DFT (PBE) run on beta-NaS, (11-20) face, 4.5 Å film finished: ionization potential = 3.87 eV
HSE06@PBE run on monoclinic ZrO2, (001) face, 10.3 Å film finished: ionization potential = 8.24 eV
HSE06 hybrid DFT run on zinc blende AlAs, (110) face, 8.1 Å film finished: ionization potential = 5.85 eV [measured: AlAs (F-43m): ionisation energy 6 eV]
SCAN run on Br1 Ca2 Sb1 (P-6m2), (11-20) face, 10.6 Å film finished: ionization potential = 4.61 eV
PBE+D3(BJ) run on Bi1 Sb1 Te3, two-dimensional structure (remark: doubtful) finished: ionization potential = 5.26 eV
DFT (PBEsol) run on zinc blende ZnS (F-43m), (110) face, 11.4 Å film finished: ionization potential = 6.04 eV [measured: ionisation energy 7.5 eV ((110) face, photoemission)]
PBE+D3 run on Cd1 Se1 Te1 Zn1 (R3m), (11-20) face, 8.6 Å film finished: ionization potential = 5.54 eV
HSE06 hybrid DFT run on tantalum vanadium molybdenum oxide TaVMoO8, two-dimensional structure (remark: doubtful) finished: ionization potential = 9.93 eV
DFT (PBE) run on aluminum nitride AlN (F-43m), (110) face, 7.8 Å film finished: ionization potential = 5.47 eV [measured: AlN (P63mc): ionisation energy 9.5 eV (air-exposed epitaxial film, unchanged after sputter and anneal, synchrotron ARUPS)]
DFT-LDA run on InGa2Al2As5 (R3m), (11-20) surface, 6.1 Å film finished: ionization potential = 5.19 eV
DFT-LDA run on GeC, sheet finished: ionization potential = 5.11 eV
SCAN run on S3 Sb2 (C2/m), two-dimensional structure, 3 layers finished: ionization potential = 5.97 eV
r2SCAN meta-GGA run on copper gallium aluminum oxide Cu2GaAlO4 (P-3m1), (10-10) face, 5.0 Å film finished: ionization potential = 4.97 eV
HSE06@PBE run on W2MoS6 (Cm), sheet, 2 layers (remark: doubtful) finished: ionization potential = 5.45 eV
DFT (PBE) run on magnesium zinc oxide MgZnO2 (R3m), (11-20) face, 9.8 Å film finished: ionization potential = 5.55 eV
PBEsol+D3 run on Al2 N1 P1 (P-4m2), (100) face, 5.3 Å film finished: ionization potential = 4.55 eV
DFT-LDA run on BP (P63/mmc), sheet, 3 layers finished: ionization potential = 5.32 eV
DFT (PBEsol) run on α-Sn (Fd-3m), (110) face, 6.9 Å film, hydrogen-capped finished: ionization potential = 4.63 eV
HSE06@PBE run on I2 O6 S1 (C2/c), two-dimensional structure, 2 layers finished: ionization potential = 8.13 eV
r2SCAN meta-GGA run on Ga6 S2 Se3 Te1, two-dimensional structure (remark: doubtful) finished: ionization potential = 5.96 eV
r2SCAN+D3(BJ) run on indium bromide InBr3 (C2/m), two-dimensional structure, 2 layers finished: ionization potential = 7.59 eV
DFT (PBE) run on scandium aluminum nitride ScAlN2 (P4/mmm), (110) face, 6.5 Å film finished: ionization potential = 3.63 eV
PBEsol+D3(BJ) run on α-quartz SiO2 (P3221), (0001) face, 7.4 Å film finished: ionization potential = 8.45 eV [measured: SiO2 (amorphous): ionisation energy 9.4 eV]
revPBE+D3(BJ) run on NaCl-type SrS, (110) face, 12.7 Å film finished: ionization potential = 3.96 eV
PBE+rVV10L+U run on CrBr2Cl, sheet finished: ionization potential = 6.90 eV
DFT (PBE) run on zirconium hafnium oxide ZrHfO4 (I-4m2), (100) face, 6.0 Å film finished: ionization potential = 6.45 eV
DFT (PBE) run on Mg1 S2 Se1 Zn2 (P3m1), (11-20) face, 4.0 Å film finished: ionization potential = 6.13 eV
DFT (PBEsol) run on Au4O3S3 (C2), (100) surface, 8.6 Å film finished: ionization potential = 5.89 eV
rev-vdW-DF2 run on hexagonal ZnSe, (10-10) face, 3.4 Å film finished: ionization potential = 5.78 eV [measured: ZnSe (F-43m): ionisation energy 6.82 eV (vacuum-cleaved surface)]
DFT (PBEsol) run on Hg2 S1 Se1 (P3m1), (11-20) face, 4.3 Å film finished: ionization potential = 5.50 eV
HSE06@PBE run on potassium zinc phosphide K4ZnP2 (R-3m), (11-20) face, 14.1 Å film finished: ionization potential = 3.21 eV
DFT (PBEsol) run on Ge1 O4 Si1 (P-421m), (100) face, 6.5 Å film finished: ionization potential = 8.50 eV